Calculated properties

formula & symmetry & case & measured & functional & result \\
\hline
Ag$_2$ZrCl$_6$ & R$\bar{3}$ & - & - & r²SCAN+SOC & theoretical smallest direct gap 3.002 eV \\
YAuO$_2$ & R$\bar{3}$m & - & - & HSE06 & theoretical smallest direct gap 3.667 eV \\
BaCdSn$_2$Se$_4$ & C2/m & constrained to the PbCdSn$_2$Se$_4$ lattice & - & LDA & theoretical smallest direct gap 0.844 eV \\
ScAgS$_2$ & P$\bar{3}$m1 & constrained to the ScAgSe$_2$ lattice & - & PBEsol & theoretical smallest direct gap 1.405 eV \\
trihafnium tetranitride & C2/m & - & Hf3N4 (I-43d): band gap = 1.8 eV (at an unstated temperature, by x-ray absorption and emission) & HSE06 & theoretical smallest direct gap 1.938 eV \\
In$_3$Al$_4$Sb$_7$ & R3m & - & - & HISS+SOC & theoretical smallest direct gap 1.380 eV; hole mass (harmonic mean over directions) 0.148 m_e \\
BeZnSe$_2$ & I$\bar{4}$2d & - & - & HSE06 & theoretical smallest direct gap 3.636 eV \\
Mg2CdZn3O6 & P3m1 & +1.6% biaxial strain in the (10-10) plane, other dimensions held & - & DD-r²SCANH & theoretical smallest direct gap 3.765 eV \\
Na$_6$OTe$_2$ & Fm$\bar{3}$m & - & - & GW (G0W0@HSE06) & theoretical smallest direct gap 2.158 eV \\
Ga$_4$PAsSb$_2$ & Pmm2 & - & - & B3PW91 & theoretical smallest direct gap 1.036 eV \\
B3 beryllium monosulfide & - & (111) in-plane biaxial strain of -1% & - & GW (G0W0@r²SCAN) & theoretical smallest direct gap 7.419 eV \\
Al$_5$PBi$_2$Sb$_2$ & R3m & under biaxial strain of +1.6% in the (0001) plane, other dimensions fixed & - & HSE06 & theoretical smallest direct gap 0.333 eV \\